HSE06 run on Ba2AgP3 [No. 69] finished: calculated band-gap energy = 0.0 eV
r2SCAN run on BaYAgF6 [No. 163] finished: calculated band-gap energy = 3.6 eV
HSE06 run on KInPuCl5 [No. 2] finished: calculated band-gap energy = 3.3 eV
HSE06 run on KAg2RhCl8 [No. 2] finished: calculated band-gap energy = 0.9 eV
HSE06 run on Sr2CaF7 [No. 12] finished: calculated band-gap energy = 1.6 eV
HSE06 run on La2PdSi2 [No. 12] finished: calculated band-gap energy = 0.0 eV
HSE06 run on AcAgSeS [No. 166] finished: calculated band-gap energy = 2.3 eV
HSE06 run on La4Te2SeS [P2/m] finished: calculated band-gap energy = 0.0 eV
r2SCAN run on SrCrNpO6 [No. 163] finished: calculated band-gap energy = 0.6 eV
r2SCAN+rVV10 run on CsCeP2S6 [P21/c] finished: calculated band-gap energy = 1.0 eV
r2SCAN+U run on K4PaNp3O12 [No. 148] finished: calculated band-gap energy = 1.8 eV
r2SCAN run on Ba2Ag3In4Ge [P-4m2] finished: calculated band-gap energy = 0.0 eV
r2SCAN run on SrLa4In5 [No. 123] finished: calculated band-gap energy = 0.0 eV
r2SCAN+rVV10 run on RaSrSe2 [R-3m] finished: calculated band-gap energy = 2.5 eV
HSE06 run on Ba6ZrO8 [No. 225] finished: calculated band-gap energy = 4.0 eV
HSE06 run on Zn2MnBr8 [No. 12] finished: calculated band-gap energy = 0.5 eV
HSE06 run on ThNbN3 [No. 63] finished: calculated band-gap energy = 1.9 eV
r2SCAN run on CrRh4Pt [No. 47] finished: calculated band-gap energy = 0.0 eV
r2SCAN+rVV10 run on PbAt2 [No. 166] finished: calculated band-gap energy = 1.9 eV
HSE06 run on Ba2GaSbAs [No. 11] finished: calculated band-gap energy = 0.0 eV
HSE06 run on LiAg2AsBr6 [R3] finished: calculated band-gap energy = 3.0 eV
r2SCAN run on Ti3MnAl3Ge2 [No. 189] finished: calculated band-gap energy = 0.0 eV
HSE06 run on Ba2MgAsP [No. 36] finished: calculated band-gap energy = 1.6 eV
GW (G0W0 from HSE06) run on ordered InSb0.5As0.5 [No. 115] finished: calculated band-gap energy = 0.2 eV; vs measured: InSb0.5As0.5 (alloy, zinc blende, F-43m): band gap 0.11 eV (film, 5 K, magneto-infrared transmission)
r2SCAN run on NaBiCdO4 [No. 74] finished: calculated band-gap energy = 0.9 eV
r2SCAN run on YZr2Cu6 [No. 191] finished: calculated band-gap energy = 0.0 eV
HSE06 run on RbBe4P3 [P4/mmm] finished: calculated band-gap energy = 1.4 eV
r2SCAN run on LiBiMgO4 [No. 74] finished: calculated band-gap energy = 1.8 eV
r2SCAN run on MgNbB4 [No. 71] finished: calculated band-gap energy = 0.0 eV
r2SCAN run on La2CdGeO6 [No. 148] finished: calculated band-gap energy = 3.8 eV
GW (G0W0 from r2SCAN) run on orthorhombic SiP [No. 36] finished: calculated band-gap energy = 2.1 eV; vs measured: band gap 1.71 eV
r2SCAN run on Y8Ge5P [No. 82] finished: calculated band-gap energy = 0.0 eV